Simulation summary

LAK predicts that Si-wadeite (K2Si4O9) has a formation energy of -2.8 eV/atom. In the lab, K2Si4O9 (β) shows a formation enthalpy of -4330.4 kJ/mol (298 K).
SCAN gives zinc blende CuBr a formation energy of -0.3 eV/atom. When it is measured, the formation enthalpy is -104.6 kJ/mol (298 K).
r2SCAN+rVV10, corrected for spin-orbit coupling predicts that WB4 [P63/mmc] has a formation energy of -0.2 eV/atom.
DFT-HSE06 gives GaF3 [R-3c, rhombohedral] a formation energy of -2.8 eV/atom. Measurements on GaF3 (R-3c) find a formation enthalpy of -1163 kJ/mol (hexagonal).
HSEsol predicts that europium iron garnet (Eu3Fe5O12) has a formation energy of -2.3 eV/atom.
rVV10 gives α-BeCl2 a formation energy of -1.6 eV/atom. Experiment gives it a formation enthalpy of -117.1 kcal/mol (α', direct combustion of elements).
r2SCANh gives NaCl-type LaSe a formation energy of -2.3 eV/atom. When it is measured, the formation enthalpy is -398.5 kJ/mol, or -2.0651 eV/atom (298 K).
LAK gives TbPO4 [I41/amd, tetragonal] a formation energy of -3.3 eV/atom. Measurements on it find a formation enthalpy of -1969 kJ/mol (powder, 298.15 K, oxide-melt solution calorimetry).
r2SCAN+D3 gives rock-salt EuTe [Fm-3m] a formation energy of -2.0 eV/atom. When it is measured, the formation enthalpy is -389.9 kJ/mol (rock-salt, 298 K).
optB86b-vdW gives VCo3 [P63/mmc, hexagonal] a formation energy of -0.2 eV/atom.
DFT (LDA) gives AuBe5-type ZrNi5 [F-43m] a formation energy of -0.4 eV/atom. As measured, it has a formation enthalpy of -210 kJ/mol.
PET-OMATPES (a learned potential that was trained on r2SCAN), at its own relaxed structure and not DFT's gives tetragonal WSi2 [I4/mmm, tetragonal] a formation energy of -0.3 eV/atom. When it is measured, the formation enthalpy is -22.4 kcal/mol (298 K).
DFT-r2SCAN predicts that cubic CsPbCl3 [Pm-3m, cubic] has a formation energy of -1.8 eV/atom.
r2SCAN+rVV10 predicts that In4Te3 [Pnnm, orthorhombic] has a formation energy of -0.4 eV/atom. Measurements on it find a formation enthalpy of -235.5 kJ/mol (powder, 298.15 K, bomb calorimetry of the reaction with Te to InTe).
vdW-DF3-opt2 predicts that B2 TlBr has a formation energy of -0.8 eV/atom. In the lab, it shows a formation enthalpy of -173 kJ/mol (CsCl type).
r2SCANh predicts that aragonite CaCO3 [Pnma, orthorhombic] has a formation energy of -2.4 eV/atom. In the lab, it shows a formation enthalpy of -1207 kJ/mol (orthorhombic).